| Crystal | Space group | System | Functional | Remark | Result | experimental value |
|---|---|---|---|---|---|---|
| Li₂RbSb | R3m, #160 | - | HSE06 | doubtful: it includes the strain energy of another functional's geometry | E_form -0.62 eV atom⁻¹ | - |
| Ag₈TiSc | P4/m, #83 | - | optB88-vdW | - | mean atomic volume 17.5 A^3/atom | - |
| AlIn5As6 | P-31m | - | HSE06 | - | mean atomic volume 22.3 A^3/atom | - |
| AlBN₂ | P4̄m2, #115 | +2% (001) biaxial strain | r²SCAN | - | strain perpendicular to the (001) plane -1.277 % | - |
| Mo3WN2 | Pmm2 | - | RPA@r2SCAN | - | E_form -0.27 eV atom⁻¹ | - |
| WSnSrO₆ | P312, #149 | - | PBEsol | - | lowest zone-centre optic mode frequency (negative when imaginary) 71.99 1/cm; mean electronic dielectric constant ε∞ 4.226; direction-averaged n(0) 2.056; birefringence n∥ − n⊥ relative to the optic axis -0.341 | - |
| cubic mercury telluride | F4̄3m, #216 | +2.4% (001) biaxial strain, out-of-plane dimension fixed | r²SCAN | without LO-TO splitting | highest Γ-point phonon frequency 89 1/cm | HgTe (zinc blende, F-43m): highest zone-centre phonon = 116 cm⁻¹ (film, 1.5 K, resonant Raman scattering) |
| In₂AuPd₂ | P3m1, #156 | - | PBEsol | - | compression modulus 124 GPa | - |
| Al₂MgSi₂ | P3̄m1, #164 | - | r2SCAN-L | - | mean atomic volume 18.8 A^3/atom | - |
| MoLa₆O₁₂ | R3̄, #148 | +1.5% (101̄0) biaxial strain | r²SCAN | - | strain energy per atom 4.379 meV atom⁻¹; mean in-plane stress σ∥ (positive = tensile) 2.853 GPa | - |
| Ga₄BAs₅ | I4̄m2, #119 | - | PBEsol | without LO-TO splitting | highest Γ-point phonon frequency 566 1/cm | - |
| CdCsP | P6̄m2, #187 | - | PBEsol | without LO-TO splitting | highest Γ-point phonon frequency 270 1/cm | - |